compound & symmetry & system & theory & result & expt. \\
\hline
magnesium titanium nitride Mg2Ti5N7 & C2/m, #12 & - & r2SCAN & difference in reflectivity between polarization directions at a wavelength of 633 nm 17 points; average interband ε_2 from 800 to 2500 nm 14.9; average 700–1350 nm optical absorption per particle volume for a small spherical nanoparticle in water 19.9 μm² per μm³; average 400–700 nm optical absorption per particle volume for a small spherical nanoparticle in water 14.3 μm² per μm³ & - \\
polonium(IV) oxide (PoO2) & P42/mmc, #131 & - & r2SCAN & atomic volume 15.7 Å^3/atom & PoO2 (Fm-3m): volume = 15.33 Å³/atom (diffraction) \\
Li2BaGa2O2N2 & P42/m, #84 & - & r2SCAN & incompressibility 106 GPa & - \\
platinum rhodium oxide PtRh3O7 & P-1, #2 & - & Meep, on r2SCAN with the gap of HSE06 & ER of the wire-grid polarizer (WGP) at 365 nm 24.6 dB; optical transmission through the wire-grid polarizer (WGP) at 365 nm 67 % & - \\
copper magnesium indium telluride CuMgInTe3 & Cm, #8 & - & r2SCAN+rVV10 & r2SCAN-BTE κ_l ∥ a at 300 K 5.74 W m-1 K-1; b-axis lattice thermal conductivity at 300 K from the Boltzmann transport equation with r2SCAN 7.20 W m-1 K-1; c-axis phonon thermal conductivity κ_ph at T = 300 K (Boltzmann transport equation, r²SCAN meta-GGA) 5.52 W m-1 K-1; r2SCAN BTE mean free path Λ_50 at 50% thermal conductivity accumulation at 300 K 113.0 nm; directionally averaged lattice thermal conductivity κ_l at 300 K for a monoisotopic composition (Peierls–Boltzmann equation, r2SCAN) 6.29 W m-1 K-1; relative weight of four-phonon processes in the scattering of heat-conducting phonons at 300 K (r2SCAN Boltzmann transport) 18.9 % & - \\
silicon(IV) sulfide (SiS2) & P42/mcm, #132 & wavelength: 248, thickness: 2000, diameter: 50, bias: 3, gap: HSE06, bands: semilocal & HSE06, without spin-orbit coupling & calculated photodiode E_g 4.21 eV & - \\
radium aluminum nitride Ra3AlN3 & P63/m, #176 & - & r2SCAN & formation energy from the elements -0.70 eV atom⁻¹ & - \\
Be2(BO3)F & R32 & - & r2SCAN, of the electrons alone, at long wavelengths & refractive index anisotropy (Δn) 0.112; index of refraction 1.488 & - \\
MgZnS2 & P-4m2 & temperature: 300 & r2SCAN & c-axis phonon thermal conductivity κ_ph at T = 300 K (Boltzmann transport equation, r²SCAN meta-GGA) 15.02 W m-1 K-1 & - \\
Na4MoO5 & P21/c & - & HSE06 & calculated smallest direct gap 4.29 eV & - \\
In4O5(NO3)2 & C2/c, #15 & - & TASK & calculated bandgap 3.45 eV & - \\
PbThMo10Re2Se6S10 & P-1, #2 & temperature: 300 & r2SCAN & c-axis phonon thermal conductivity κ_ph at T = 300 K (Boltzmann transport equation, r²SCAN meta-GGA) 0.58 W m-1 K-1 & - \\
Ag2NOF7 & P1, #1 & - & r2SCAN+rVV10 & incompressibility 17 GPa & - \\
Li2ZnS2 & P3m1 & - & TASK & calculated TASK lowest direct band gap minus fundamental band gap 0.00 eV & - \\
intermetallic YTcRu & Amm2, #38 & - & r2SCAN & incompressibility 171 GPa & - \\
beryllium aluminum tin phosphide BeAlSnP3 & Imm2, #44 & - & DD-r2SCANH with spin-orbit coupling & DD-r2SCANH minimum direct gap minus fundamental gap 0.21 eV & - \\